Formula & Symmetry & Case & Functional & Remark & Result & expt. \\
\hline
Cr2Mn3Al & P4/mmm & +0.75% biaxial strain in the (100) plane & DFT (PBEsol) & - & calculated energy band gap 0.00 eV & - \\
CaRhCoP$_{2}$ & No. 119 & +1.5% biaxial strain in the (100) plane, other dimensions held & DFT (PBEsol) & - & mean nearest-neighbor separation 2.446 Å; smallest first-neighbour distance of calcium 3.017 Å; longest Ca–X distance (X = first-shell neighbor) 3.129 Å & - \\
AgCd & No. 221 & +1.5% biaxial strain in the (001) plane & PET-OMat-S (machine-learned potential) & - & elastic strain energy 0.494 meV atom⁻¹; direction-averaged in-plane stress σ$_{ip}$ (positive for tension) 0.299 GPa & - \\
Pd2Ni3In2 & C2/m & +4.5% shear strain between [100] and [010] & vdW-DF-cx & - & density of states N(E) averaged over approximately E$_{F}$ ± 0.2 eV 0.718 states/eV per atom & - \\
Rb$_{3}$KCu$_{2}$Sb$_{2}$ & No. 6 & -1.2% uniaxial strain along [100] & DFT (r2SCAN) & doubtful: the cells may differ in a second way, such as a distortion that only some of them made, so their differences needn't come from the stated change & electron band mass 0.44 m_0 & - \\
Li2NaTaSe2S2 & Fmm2 & - & hybrid DFT (HSE06) & - & crystallographic density D$_{x}$ 3.625 g cm⁻³; mean nearest-neighbor separation 2.428 Å; unit-cell edge length a 8.788 Å; b 8.842 Å; unit-cell edge length c 10.38 Å; average Na-site bond length (4 nearest neighbors) 2.855 Å & - \\
GaAl$_{4}$As$_{2}$Sb$_{3}$ & No. 119 & -1.5% biaxial strain in the (001) plane & r²SCAN+D4 & - & calculated energy band gap 1.22 eV & - \\
K$_{2}$PbTa$_{2}$O$_{7}$ & No. 139 & - & DFT-LDA & - & lowest zone-centre optic mode frequency (negative when imaginary) -68.20 cm⁻¹ & - \\
ScAu$_{4}$Sn & No. 216 & - & r²SCAN-L & - & density of states N(E) averaged over approximately E$_{F}$ ± 0.2 eV 0.555 states/eV per atom & - \\
Si2GeSn & Pmm2 & +4.5% biaxial strain in the (001) plane & PET-OMAD-S (machine-learned potential) & without LO-TO splitting & highest optical phonon frequency at Γ 413 cm⁻¹ & - \\
TeAs$_{2}$ & No. 164 & +1.5% uniaxial strain along [1-100] & r²SCAN+D3(BJ) & - & average volume per atom 24.8 A^3/atom & - \\
Ni$_{2}$GeSi & No. 129 & - & mBEEF & - & average volume per atom 12.0 A^3/atom & - \\
PbMn$_{4}$Se$_{2}$Te$_{3}$ & No. 119 & - & MACE-MPA-0 (machine-learned potential) & - & average volume per atom 32.2 A^3/atom & - \\
Rb2Na2Pb4SbAs3 & Cm & - & SevenNet-l3i5 (machine-learned potential) & - & average volume per atom 35.0 A^3/atom & - \\
FeCo2Ni & P4/mmm & - & WC & - & magnetic moment 1.59 μB per atom & - \\
CsNiIrCl$_{6}$ & No. 149 & - & DFT-LDA & - & maximum local spin moment 1.385 μ_B & - \\
HfPd$_{8}$ & No. 139 & - & hybrid DFT (HSE06) & - & density of states N(E) averaged over approximately E$_{F}$ ± 0.2 eV 0.589 states/eV per atom & - \\
MoSe2 & P-6m2 & at 1.5 GPa & revTPSS & - & harmonic average of the effective mass of holes over crystal directions 1.271 m_0; median optical transition energy 3.849 eV & MoSe2 (P63/mmc): hole mass = 0.6 m_e (monolayer, 80 K, micro-ARPES) \\
Zr4Rh4Sb3As & P-43m & - & DFT (r2SCAN) & - & calculated energy band gap 1.34 eV & - \\
MnCoP & P-62m & - & PBEsol+DMFT & - & calculated energy band gap 0.00 eV & - \\
W4S2Te3Se3 & Pm & - & r²SCAN+rVV10 & - & crystallographic density D$_{x}$ 9.026 g cm⁻³; mean nearest-neighbor separation 2.520 Å; unit-cell edge length a 5.801 Å; b 3.352 Å; unit-cell edge length c 13.43 Å; interaxial angle β in the conventional cell 90.58 degrees & - \\
CuS$_{2}$TaO$_{7}$ & No. 63 & - & MACE-MPA-0+D3(BJ) (machine-learned potential) & - & enthalpy of formation -1.67 eV per atom & - \\
Pd3NiAu2 & P4/mmm & - & EAM (force field) & without LO-TO splitting & highest optical phonon frequency at Γ 224 cm⁻¹ & - \\
zinc metasilicate ilmenite & - & -1% biaxial strain in the (10-10) plane & rigid-ion Morse (force field) & - & average volume per atom 8.9 A^3/atom & unstrained ZnSiO3 (C2/c): volume = 11.05 Å³/atom (diffraction) \\
COS & R3m & at 2 GPa & DD-r²SCANH & - & calculated direct band gap 7.906 eV & - \\
coronene (C$_{24}$H$_{12}$) & - & at 6 GPa & non-SCC DFTB+LJ (tight binding) & - & calculated energy band gap 2.77 eV & C24H12 (P21/c): optical gap = 2.8 eV (film, 100 nm, electron energy-loss spectroscopy) \\
In$_{3}$GaTeSe$_{2}$S & No. 1 & - & r²SCAN+D3(BJ) & - & enthalpy of formation -0.61 eV per atom & - \\
Al7NP6 & R3m & - & DFT (PBEsol) & - & calculated direct band gap 0.738 eV & - \\
PbZrO3 & P21/m & +2.4% uniaxial strain along [010] & hybrid DFT (HSE06) & - & average volume per atom 14.1 A^3/atom & unstrained PbZrO3 (Pbam): volume = 14.25 Å³/atom (300 K, diffraction) \\
Hf$_{3}$TiPt$_{6}$ & No. 38 & - & DFT (r2SCAN) & - & average volume per atom 17.1 A^3/atom & - \\
C$_{8}$H$_{18}$N$_{2}$Te$_{4}$ & No. 12 & - & mBEEF & doubtful: it includes the strain energy of another functional's geometry & enthalpy of formation 0.00 eV per atom & - \\
PbCrF$_{6}$ & No. 166 & on the lattice of PbRhF6 & DFT (r2SCAN) & - & mean nearest-neighbor separation 1.948 Å; average Cr-site bond length (6 nearest neighbors) 1.838 Å & - \\